| compound | space group | system | theory | result | lab value |
|---|---|---|---|---|---|
| Pa4Co4InSn3 | P-43m | - | DFT (r2SCAN) | lowest principal value of ρe-ph at 300 K from the r2SCAN functional 126.24 μΩ·cm; maximum-to-minimum directional resistivity ratio from the r²SCAN functional 1; Ziman resistivity ρe-ph at T = 77 K (r²SCAN) 25.44 μΩ·cm; r2SCAN relative temperature coefficient of the electron-phonon resistivity, d(ln ρ)/dT, at 300 K 0.346 % per K; τ_Drude (300 K, r2SCAN) 10.7 fs; intraband plasma energy at the r2SCAN level 1.91 eV | - |
| L12 Zr3In | - | - | derived from r2SCAN and from Eliashberg theory (on PBEsol's linear response) | thermodynamic critical magnetic field at 0 K 2 mT | - |
| LiYMo2O8 | P-1 | - | DFT (r2SCAN) | frequency of the highest optical mode at q = 0 neglecting LO–TO splitting 979 1/cm; wavenumber of the most intense Raman band in the 120–400 cm⁻¹ region 324 1/cm; scattering efficiency S of the strongest band at Raman shifts from 120 to 400 cm⁻¹ 169.4 10⁻⁹ per cm and steradian; Raman efficiency summed over all non-longitudinal modes between 120 and 400 cm⁻¹ 645.1 10⁻⁹ per cm and steradian; area of the most intense Raman band in the 120–400 cm⁻¹ range as a percentage of the full-spectrum area 13 % | - |
| LiYSb2 | P4/nmm | - | DFT (r2SCAN) | atomic volume 25 Å³ per atom | - |
| LiIn2P2 | R-3m | - | r2SCAN+rVV10 with independent particles and r2SCAN+rVV10's gap, where absorption reaches 1 per μm | E(α = 1 μm⁻¹) 1.24 eV | - |
| RbSiF5 | R32 | - | DFT (r2SCAN) | mass density 3.15 g/cm^3; ΔE vs. competing phases 8 meV/atom | - |
| Ba2SrN3H3 | I4mm | - | hybrid DFT (HSE06) | theoretical energy band gap 2.7 eV | - |
| Ca2CuPS | P6_3/mmc | - | DFT (r2SCAN) | net magnetization 0.0 μB per atom | - |
| LiCa4B3N6 | Im-3m | - | DFT (r2SCAN) | atomic volume 13 Å³ per atom | volume = 12.86 Å³/atom (diffraction) |
| NiBe2B | Fm-3m | - | a learned potential, which relaxed it where DFT didn't | equilibrium volume predicted by a machine-learned interatomic potential 7.64 Å³ per atom; formation energy from geometry optimization with a machine learning interatomic potential alone 0.054 eV per atom; energy above the hull after geometry optimization with a machine-learning force field alone 337 meV/atom | - |
| Ag3GeS3Cl | P2_1 | - | r2SCAN+rVV10 | formation energy from the elements -0.4 eV per atom | - |
| InGaSi2Te6 | R3 | - | r2SCAN+rVV10 | theoretical energy band gap 0.8 eV | - |
| SrAl2Te4 | I422 | - | r2SCAN+rVV10 | mass density 4.68 g/cm^3; ΔE vs. competing phases 14 meV/atom | - |
| CrCl2 | P4_2/mnm | gap: HSE06, wavelength: 589, thickness: 500 | r2SCAN+rVV10 with independent particles and HSE06's gap, at 589 nm | refractive index at 589 nm (for photon energies below the direct gap) 1.97; Δn at 589 nm (for hν < direct Eg) 0.014 | - |
| SbBr3 | P31c | - | r2SCAN+D3, averaged at 300 K | mean hole effective mass mh* 1.243 m₀ | - |
| SbSCl | P4/nmm | - | r2SCAN+D4 | mass density 3.89 g/cm^3; ΔE vs. competing phases 127 meV/atom | - |
| YZnGa | P-6m2 | - | DFT-PBEsol | phonon-limited resistivity along the most conductive direction at 300 K 15.05 μΩ·cm; resistivity anisotropy ρ_max/ρ_min 3.96; ρph(77 K) from Ziman's resistivity formula 3.23 μΩ·cm; temperature coefficient of the phonon-limited resistivity at 300 K 0.36 % per K; Drude scattering time τ at 300 K 38.0 fs; plasma frequency (PBEsol) 2.54 eV | - |
| Sn9P8S(112) surface | I4/mmm | - | DFT-PBEsol | WF 4.4 eV | - |
| W2Re | P-3m1 | - | DFT (r2SCAN) | net magnetization 0.0 μB per atom | - |
| MgPtSn | R-3m | - | r2SCAN, for the best-conducting or the mean polarisation | Epl of the lowest plasmon mode (best-conducting or average polarization) 14.79 eV | - |
| NaZnP | P6_3/mmc | - | r2SCAN+rVV10 | theoretical smallest direct gap 1.69 eV | - |
| ZrBeP | P4/nmm | - | DFT-PBEsol | mass density 5.28 g/cm^3; density of states at the Fermi energy 0.44 per eV per atom | - |
| NaSbTe2 | Fdd2 | - | hybrid DFT (HSE06) | formation energy from the elements -0.5 eV per atom | - |
| BaAg2Au2Sb2 | R-3m | - | DFT (r2SCAN) | atomic volume 25 Å³ per atom | - |
| SrMg2In2N4 | Cm | - | DFT (r2SCAN) | mass density 5.20 g/cm^3; ΔE vs. competing phases 29 meV/atom; cohesive energy Ec 3.81 eV per atom | - |
| MgBe2AlN3 | P6_3mc | - | DFT (r2SCAN) | optical permittivity ε_opt 4.44; minimum optical vibrational frequency 120 1/cm; maximum zone-center phonon frequency with LO-TO splitting 1089 1/cm; width of the negative-permittivity region between 770 and 1250 cm⁻¹ 1 1/cm | - |
| Rb2CuTaS4 | Fddd | - | DFT (r2SCAN) | net magnetization 0.0 μB per atom | - |
| SrCoO2 | Cmmm | - | DFT (r2SCAN) | atomic volume 13 Å³ per atom | - |
| YSbO2I2 | Cm | - | r2SCAN+rVV10 | mass density 5.72 g/cm^3; ΔE vs. competing phases 48 meV/atom; cohesive energy Ec 4.62 eV per atom | - |
| Tl2SrSb2Se5 | R3m | - | DFT (r2SCAN) | theoretical smallest direct gap 0.39 eV | - |
| ZnNi(CN)4 | Cccm | spin polarisation off | DFT (r2SCAN) | formation energy from the elements 0.2 eV per atom | - |
| MoCoNi2 | I4/mmm | - | DFT-PBEsol | mass density 9.97 g/cm^3; density of states at the Fermi energy 0.89 per eV per atom | - |